Computed values

When orthorhombic In$_8$CuAg$_3$ in C222 (-3% isotropic strain within the (001) plane) is calculated with r2SCAN meta-GGA, the mean atomic volume is 20.8 Å³/atom.
We ran r2SCAN meta-GGA on CdTe (uniaxial strain ε = -1.6% along [001]) and found that its mean atomic volume is 35.1 Å³/atom. Experimentally, unstrained CdTe (F-43m) has a volume of 34.01 Å³/atom (diffraction).
When orthorhombic Pd$_3$Ag$_2$Au in Amm2 is calculated with DFT-LDA, the mean atomic volume is 15.2 Å³/atom.
We ran WC on SnSeN2S in I-4m2 (+2% uniaxial strain along [110]) and found that its mean atomic volume is 16.3 Å³/atom.
When MnP-type PtSi (-1.5% isotropic strain within the (001) plane) is calculated with DFT (PBE), the mean atomic volume is 15.1 Å³/atom. When unstrained PtSi (Pnma) is measured, the volume is 14.95 Å³/atom (diffraction).
We ran DFT (PBE) on cubic Rh$_4$PdNiS$_8$ in F$\bar{4}$3m (at a pressure of 3 GPa) and found that its mean atomic volume is 16.6 Å³/atom.
When orthorhombic SnZrPb$_2$O$_6$ in Amm2 (-2.25% isotropic strain within the (100) plane) is calculated with DFT (PBEsol), the mean atomic volume is 13.7 Å³/atom.
We ran rev-vdW-DF2 on monoclinic VNbTiSi$_6$ in P2 and found that its mean atomic volume is 13.9 Å³/atom.